Computed values

| Formula | Space group | measured | Functional | Result |
|---|---|---|---|---|
| Sr2CuTeO6 | I4/m | ordered moment = 0.69 μB (tetragonal double perovskite, powder, for Cu, 1.5 K, neutron diffraction), Debye temperature = 381 K (polycrystal, calorimetric, T^3 term of the heat capacity below 10 K) | r²SCAN+rVV10 | elastic stiffness coefficient c44 47.29 GPa; max. atomic spin moment m_s 0.696 μB; Hill-averaged Poisson ratio 0.318; longitudinal wave velocity of the polycrystalline aggregate 5.899 km/s; shear sound speed (polycrystalline) 3.050 km/s; Debye temperature from elastic wave velocities 439.0 K |
| rutile-type ZrO2 | - | ZrO2 (phase not stated): Poisson's ratio = 0.3 (ceramic) | rigid-ion Morse (force field) | elastic stiffness coefficient c44 119.2 GPa; Hill-averaged Poisson ratio 0.309 |
| C1 Li2 Ni2 S1 | P4mm, #99 | - | MACE-MPA-0 (machine-learned potential) | elastic stiffness coefficient c44 8.48 GPa; Hill-averaged Poisson ratio 0.326 |
| Ag3 Li1 O2 | R-3m, #166 | - | MACE-MPA-0 (machine-learned potential) | elastic stiffness coefficient c44 8.88 GPa |
| Al1 Ga1 O6 Sc2 | R3, #146 | - | SevenNet-l3i5 (machine-learned potential) | elastic stiffness coefficient c44 75.91 GPa; Hill-averaged Poisson ratio 0.303; longitudinal wave velocity of the polycrystalline aggregate 7.966 km/s; shear sound speed (polycrystalline) 4.236 km/s; Debye temperature from elastic wave velocities 643.2 K |
| Hg4Se3Te | P3m1 | - | SevenNet-l3i5 (machine-learned potential) | elastic stiffness coefficient c44 9.59 GPa; Hill-averaged Poisson ratio 0.374; longitudinal wave velocity of the polycrystalline aggregate 2.667 km/s; shear sound speed (polycrystalline) 1.195 km/s; Debye temperature from elastic wave velocities 125.8 K |
| Ag2 Al1 Co1 | R-3m, #166 | - | EAM (force field) | elastic stiffness coefficient c44 38.65 GPa; Hill-averaged Poisson ratio 0.350; longitudinal wave velocity of the polycrystalline aggregate 4.885 km/s; shear sound speed (polycrystalline) 2.346 km/s; Debye temperature from elastic wave velocities 315.3 K |
| Nb1 Ru4 Ta3 | I4/mmm, #139 | - | MACE-MPA-0 (machine-learned potential) | elastic stiffness coefficient c44 45.07 GPa; Hill-averaged Poisson ratio 0.356; longitudinal wave velocity of the polycrystalline aggregate 4.752 km/s; shear sound speed (polycrystalline) 2.245 km/s; Debye temperature from elastic wave velocities 297.4 K |